perovskite Mn2CrSbO6: theory against experiment

Volume: calculated: r2SCAN+U+rVV10 10.56 Å³/atom; PBE+U 11.1 Å³/atom; r2SCAN+U 10.64 Å³/atom; DFT (r2SCAN) 10.56 Å³/atom | experiment: 10.63 Å³/atom (300 K, diffraction)